We ran GGA-PBE on PdRuFe4 (Cmme) (+2.4% biaxial strain in the (001) plane) and found that its atomic volume is 13.4 A^3/atom. We ran GGA-PBEsol on ordered Hf0.5Ti0.5O2 (Pc) (-2.4% biaxial strain in the (001) plane) and found that its atomic volume is 10.5 A^3/atom. We ran SevenNet-l3i5 (machine-learned potential) on Co9Al2Ge (P-3m1) and found that its atomic volume is 11.4 A^3/atom. We ran GGA-PBEsol on NiAs-type TiSb (+1% uniaxial strain along [0001]) and found that its mean density of states in a window of roughly ±0.2 eV centred on EF is 0.926 states/eV per atom, its average band velocity magnitude at EF is 2.516 10⁵ m/s, its E(ε) − E(0) is 0.394 meV atom⁻¹ and its stress along the uniaxial loading direction (positive for tension) is 0.681 GPa. When GaAlSb2 (P3m1) is calculated with r²SCAN, the computed min. direct gap is 0.555 eV. We ran GFN1-xTB (tight binding) on fluorite-type NiSi2 (-1.2% uniaxial strain along [001]) (remark: without LO-TO splitting) and found that its maximum zone-center phonon frequency (no LO-TO splitting) is 204 cm^-1. We ran r²SCAN on TiSi2 (Fm-3m) and found that its mean density of states in a window of roughly ±0.2 eV centred on EF is 0.651 states/eV per atom, its average band velocity magnitude at EF is 5.491 10⁵ m/s and its near-EF spin polarization is 31.88 %. When Fe9Ga2Ge (I4/mmm) is calculated with vdW-DF-cx (remark: doubtful: it includes the strain energy of another functional's geometry), the formation enthalpy is -0.12 eV per atom. We ran GGA-PBEsol on Ge3Si (P63mc) (-2.4% biaxial strain in the (0001) plane) and found that its E(ε) − E(0) is 15.78 meV atom⁻¹ and its average in-plane stress (tensile positive) is -4.925 GPa. When Cd5S2SeTe2 (R3m) is calculated with PET-MAD-S 1.6 (machine-learned potential), the bulk elastic modulus is 47 GPa. When Cr3NaN (P-4m2) is calculated with GGA-PBE, the atomic volume is 13.5 A^3/atom. When NiSi (Pmmn) is calculated with GGA-PBE, the atomic volume is 11.7 A^3/atom. Experimentally, NiSi (Pnma) has a volume of 12.15 Å³/atom (diffraction). We ran vdW-DF-C09 on a 2D slab of GeSc2Se4 (remark: doubtful) and found that its VBM depth below vacuum is 5.11 eV. We ran PET-OMat-S (machine-learned potential) on TaSiGe2 (P-4m2) (remark: doubtful: it relaxed to a cell whose proportions differ from the given one's by over 8%; without LO-TO splitting) and found that its maximum zone-center phonon frequency (no LO-TO splitting) is 325 cm^-1. When CrNbVN3 (P-62c) is calculated with PET-OMat-S (machine-learned potential), the polycrystalline shear modulus in the Voigt-Reuss-Hill approximation is 127.2 GPa, the modulus of elasticity (Hill average) is 331.7 GPa, the maximum phonon frequency at Γ (simulation cell) is 720.0 cm^-1, the relative energy vs. P-6 ordering is 1.350 meV atom⁻¹, the Poisson's ratio (Voigt–Reuss–Hill average) is 0.304 and the polycrystalline P-wave velocity is 8.342 km/s. We ran r2SCAN+D3(BJ)-ATM on Al2Ga4P3As3 (P1) (-2% uniaxial strain along [010]) and found that its harmonic average of the effective mass of holes over crystal directions is 0.233 mₑ, its E(ε) − E(0) is 3.729 meV atom⁻¹ and its stress along the uniaxial loading direction (positive for tension) is -2.737 GPa. We ran GGA-PBE on Pb3SnTi2O9 (Pmm2) (+1.2% biaxial strain in the (010) plane) and found that its longest Pb bond length in the first coordination shell is 2.929 Å and its out-of-plane strain normal to (010) is -0.894 %. When Cd2PtZn (P4/mmm) (-1.2% biaxial strain in the (001) plane) is calculated with GGA-PBE, the mean density of states in a window of roughly ±0.2 eV centred on EF is 0.341 states/eV per atom and the average band velocity magnitude at EF is 9.748 10⁵ m/s. When NaMn4SbO7 (Cmc21) is calculated with PBE+U, the total magnetic moment per atom is 0.00 μB/atom. We ran SevenNet-l3i5 (machine-learned potential) on CdMnTe2 (R3m) (remark: not the ground state) and found that its formation enthalpy is -0.29 eV per atom. When Ge3SiC (R3m) is calculated with GGA-PBEsol, the atomic volume is 17.8 A^3/atom. We ran PBE+U on Eu2CdSe3 (Pnma) and found that its largest atomic spin magnetic moment is 6.740 μB. We ran r2SCAN+rVV10 on ordered Ta0.5Nb0.5P (P-6m2) and found that its computed energy band gap is 0.00 eV. When CuPt-ordered InP0.5As0.5 is calculated with HSE06+D3(BJ), the computed energy band gap is 0.85 eV. We ran rev-vdW-DF2 on VSnSe4 (P2/m) (remark: doubtful: it includes the strain energy of another functional's geometry) and found that its formation enthalpy is -0.45 eV per atom. When BiNbO4 (Pnna) (+4.5% shear strain between [100] and [010]) is calculated with GGA-PBEsol, the computed min. direct gap is 3.085 eV. Measurements on BiNbO4 (P-1) find an optical gap of 3.36 eV (at an unstated temperature, by diffuse reflectance, on a polycrystal). We ran GGA-PBEsol on ZnCdS2O8 (Amm2) and found that its effective mass of electrons is 0.43 mₑ. We ran PET-OMat-S (machine-learned potential) on kesterite Cu2ZnSnSe4 (I-4) (+2.25% shear strain between [110] and [001]) and found that its E(ε) − E(0) is 1.250 meV atom⁻¹ and its shear component of the stress tensor is 0.741 GPa. We ran GGA-PBEsol on ordered Cd0.5Zn0.5O (P3m1) and found that its crystal density is 6.247 g/cm³, its average nearest-neighbor distance is 2.018 Å, its a is 3.380 Å, its lattice constant c is 5.636 Å and its average nearest-neighbor distance at the 4-coordinate Cd site is 2.170 Å. When ordered AlAs0.5Sb0.5 (P-4m2) (-1% biaxial strain in the (001) plane) is calculated with GW (G0W0 from PBE), the computed min. direct gap is 1.146 eV. When a 2D slab of SnZrSe2Te2 (+2.4% biaxial strain in its plane) is calculated with GGA-PBEsol, the electron work function is 5.80 eV. When CdAl3 (P-6m2) is calculated with PET-MAD-S 1.6 (machine-learned potential), the elastic stiffness c44 is 15.62 GPa, the Poisson's ratio (Voigt–Reuss–Hill average) is 0.376, the polycrystalline P-wave velocity is 4.769 km/s, the isotropic aggregate VS is 2.126 km/s and the Debye temperature from elastic constants is 274.6 K.